DFT results

Crystal & Symmetry & Case & Theory & Remark & Result & experiment \\
\hline
Ba$_{2}$Pt$_{3}$CuSn$_{4}$ & P$\bar{4}$m2, no. 115 & at p = 1 GPa & PET-OMat-S (machine-learned potential) & - & mean atomic volume 24.4 A^3/atom & - \\
In$_{6}$S$_{7}$ (hexaindium heptasulfide) & P2$_{1}$/m, no. 11 & -0.75% (001) biaxial strain & r²SCAN & - & longest center-to-vertex distance in the In coordination polyhedron 3.078 Å; perpendicular strain ε$_{⊥}$ along the (001) normal 0.726 % & - \\
MgZrCu$_{4}$ & F$\bar{4}$3m, no. 216 & - & AM05 & - & electronic density of states near the Fermi level (within about 0.2 eV) 0.440 states/eV per atom & - \\
Cd$_{2}$MgSSe$_{2}$ & P$\bar{3}$m1, no. 164 & - & PBEsol & without LO-TO splitting & highest phonon wavenumber at q = 0 (without LO–TO splitting) 284 cm⁻¹ & - \\
Sc$_{2}$IrCo & P4/mmm, no. 123 & - & PBEsol+SOC & - & magnetic moment per atom 0.06 μ_B/atom & - \\
COTe & R3m, no. 160 & +2% axial strain along [11$\bar{2}$0] at fixed cross-section & SCAN0 & - & computed band gap 4.88 eV & - \\
ZnSiO$_{3}$ (zinc metasilicate) & Ibam, no. 72 & uniaxial strain ε = -1% along [001] & HSE06 & - & computed band gap 5.44 eV & - \\
anti-CdCl2-type dicesium oxide & - & +3% (0001) biaxial strain & r2SCAN+D3(BJ) & doubtful: it relaxed to a cell whose proportions differ from the given one's by over 8% & min. optical phonon freq. at Γ (imag. as negative) 56.22 cm⁻¹ & - \\
Ba$_{3}$La$_{6}$CoIr$_{2}$ & P$\bar{3}$1m, no. 162 & - & MACE-MPA-0 (machine-learned potential) & - & min. optical phonon freq. at Γ (imag. as negative) 26.82 cm⁻¹ & - \\
SeOCl$_{2}$ & P2$_{1}$/m, no. 11 & at p = 2 GPa & HSE06+BSE & - & median energy of optical excitations 7.853 eV & - \\
beta-beryllium monoxide & - & +1% (100) biaxial strain & PET-MAD-S 1.6+D3(BJ) (machine-learned potential) & - & mean atomic volume 7.1 A^3/atom & unstrained BeO (P42/mnm): volume = 6.97 Å³/atom (diffraction) \\
C$_{6}$H$_{14}$N$_{4}$O$_{4}$S$_{2}$ & P$\bar{1}$, no. 2 & - & PET-OMat-S+D3(BJ) (machine-learned potential) & - & mean atomic volume 10.0 A^3/atom & volume = 10.37 Å³/atom (100 K, diffraction) \\
CuBC4N4 & P-43m & +2% biaxial strain in the (110) plane, other dimensions held & HSE06 & - & computed band gap 4.74 eV & - \\
4Hc-tantalum(IV) selenide & - & -0.5% (0001) biaxial strain & r²SCAN & - & electronic density of states near the Fermi level (within about 0.4 eV) 0.629 states/eV per atom & - \\
ordered Hf$_{0.75}$Ti$_{0.25}$O$_{2}$ & Pmmm, no. 47 & at p = 3 GPa & rev-vdW-DF2 & - & computed minimum direct band gap 1.648 eV & - \\
Sc$_{6}$AsP$_{2}$Sb$_{3}$ & C2/m, no. 12 & -1% (010) biaxial strain & r²SCAN & - & longest center-to-vertex distance in the P coordination polyhedron 2.696 Å; perpendicular strain ε$_{⊥}$ along the (010) normal 0.776 % & - \\
Ga4P2AsSb & P3m1 & -1.5% biaxial strain in the (0001) plane & r2SCANh & - & computed band gap 0.54 eV & - \\
MgIrRhAl & F-43m & +1% biaxial strain in the (001) plane & HSE06 & - & electronic density of states near the Fermi level (within about 0.2 eV) 0.206 states/eV per atom; mean Fermi speed 11.66 10⁵ m/s & - \\
K$_{5}$AgO$_{2}$Se & P4/mmm, no. 123 & uniaxial strain ε = -2% along [001] & HSE06 & - & computed minimum direct band gap 2.881 eV; m$_{h}$* (harmonic average over directions) 1.851 mₑ; energy relative to the unstrained structure 1.917 meV atom⁻¹; stress along the uniaxial loading direction (positive for tension) -1.109 GPa & - \\
YSc2InC & P4/mmm & - & PBEsol & - & mean atomic volume 19.9 A^3/atom & - \\
Ag$_{3}$InAl$_{2}$Se$_{6}$ & I2$_{1}$2$_{1}$2$_{1}$, no. 24 & - & r²SCAN & - & formation energy from the elements -0.67 eV/atom & - \\
Fe$_{4}$Ni$_{3}$ & I4/mmm, no. 139 & -3.6% axial strain along [001] at fixed cross-section & r²SCAN & - & magnetic moment per atom 1.86 μ_B/atom & - \\
Cs$_{2}$Rb$_{2}$TeSe & C2/c, no. 15 & Imm2 configuration & PBEsol & doubtful: it relaxed to a cell whose proportions differ from the given one's by over 8% & mean atomic volume 48.7 A^3/atom & - \\
Au3Ge & Pmmn & - & PBEsol & - & electronic density of states near the Fermi level (within about 0.2 eV) 0.266 states/eV per atom & - \\
CuCoF$_{4}$ & Immm, no. 71 & - & PBEsol & - & mass per unit volume 4.875 g/cm^3; mean NN distance 1.970 Å; a-axis lattice constant 6.317 Å; lattice constant b 6.503 Å; cell parameter along the c axis 6.584 Å; average Cu-site bond length (6 nearest neighbors) 2.053 Å & - \\
VAg$_{5}$ & P2/m, no. 10 & - & r²SCAN & - & formation energy from the elements 0.15 eV/atom & - \\
Zr$_{4}$NiGa & P4/mcc, no. 124 & - & rev-vdW-DF2 & - & computed band gap 0.00 eV & - \\
NiTl$_{2}$F$_{6}$ & P$\bar{3}$m1, no. 164 & - & PBEsol+DMFT & - & largest paramagnetic-state d-shell local moment at long times 1.617 μB; max. d-shell μ$_{inst}$ 1.740 μB & - \\
C$_{4}$H$_{3}$OsO$_{4}$P & Cc, no. 9 & - & SevenNet-l3i5+D3(BJ) (machine-learned potential) & doubtful: it relaxed to a cell whose proportions differ from the given one's by over 8% & mean atomic volume 14.7 A^3/atom & - \\
In$_{4}$Ga$_{2}$Te$_{3}$Se$_{3}$ & P3m1, no. 156 & -2.4% (0001) biaxial strain & HSE06+D3 & - & a-axis lattice constant 3.995 Å; cell parameter along the c axis 26.39 Å; mass per unit volume 5.547 g/cm^3; mean NN distance 2.640 Å; minimum distance from In to its nearest neighbors 2.608 Å; longest center-to-vertex distance in the In coordination polyhedron 2.787 Å & - \\
NiAgCu$_{5}$ & R3m, no. 160 & - & SevenNet-l3i5 (machine-learned potential) & - & modulus of rigidity (Hill average) 36.41 GPa; VRH-averaged elastic modulus E 100.2 GPa; single-crystal elastic constant C11 204.1 GPa; single-crystal elastic constant C12 111.1 GPa; single-crystal elastic constant C13 95.53 GPa; single-crystal elastic constant C33 207.2 GPa & - \\
Zr$_{4}$P & Pm$\bar{3}$m, no. 221 & - & r²SCAN & - & electronic density of states near the Fermi level (within about 0.2 eV) 1.084 states/eV per atom; modulus of rigidity (Hill average) 54.43 GPa; VRH-averaged elastic modulus E 140.1 GPa; single-crystal elastic constant C11 238.2 GPa; single-crystal elastic constant C12 45.39 GPa; single-crystal elastic constant C44 36.40 GPa & - \\